First-principles data

C₄H₈N₃O₄As (P1), lattice parameters set to C₄H₈N₃O₄P values; HSE06+D3; calculated minimum direct energy gap: 4.699 eV
C₁₃H₁₁Br₂N₂Sb (Cm), pressure: 4 GPa; PBEsol; mean atomic volume: 10.0 Å^3/atom [experimental value: C13H11Br2N2Sb (Cm) at ambient pressure: volume 12.23 Å³/atom (120 K, diffraction)]
RhPt3 (Pm-3m), +1.2% biaxial strain in the (001) plane; HISS; DOS near EF (about ±0.2 eV): 1.188 states/eV per atom; avg. Fermi velocity vF: 4.099 10⁵ m/s; energy relative to the unstrained structure: 0.523 meV/atom; average of the two in-plane principal stresses (tension taken as positive): 1.032 GPa
Co₅Pd₄Ni (P3m1), +2% uniaxial deformation along [11̄00]; OFR2; DOS near EF (about ±0.2 eV): 0.963 states/eV per atom; spin polarization near EF: -68.83 %; maximum atom-resolved spin moment: 1.986 μB
NbAl₃CN₃ (P3m1); PET-OMat-S (machine-learned potential) (remark: without LO-TO splitting); highest-frequency Γ mode without LO–TO splitting: 748 cm-1
Nb₂PdTe₄ (C2/m); SOGGA; DOS near EF (about ±0.2 eV): 0.550 states/eV per atom
RbK7O4 (Imm2); r²SCAN; me*: 0.41 m_e
BaCu2Se2 (Pnma), +1.2% biaxial strain in the (001) plane; HSE06; calculated E_gap: 1.72 eV [experimental value: BaCu2Se2 (Pnma): optical gap 1.8 eV (roughly, at room temperature, by optical transmission and diffuse reflectance, on a polycrystal)]
Cs2MnCl5Br (I4mm), spins 120° spiral; PBEsol; maximum atom-resolved spin moment: 2.857 μB; E − E(FM start): -3.407 meV per Mn atom
Sr₄PbSeI₂ (P2/m); r²SCAN; Sr-site bond length averaged over the 6 nearest neighbours: 3.398 Å
Cu3AsTe4 (Pm); r²SCAN; E_form: -0.02 eV per atom
Co₂Ag₃Cu₃ (Amm2), shear strain of +1.5% between the [010] and [001] directions; EAM (force field); energy relative to the unstrained structure: 0.613 meV/atom; shear stress τ: 0.938 GPa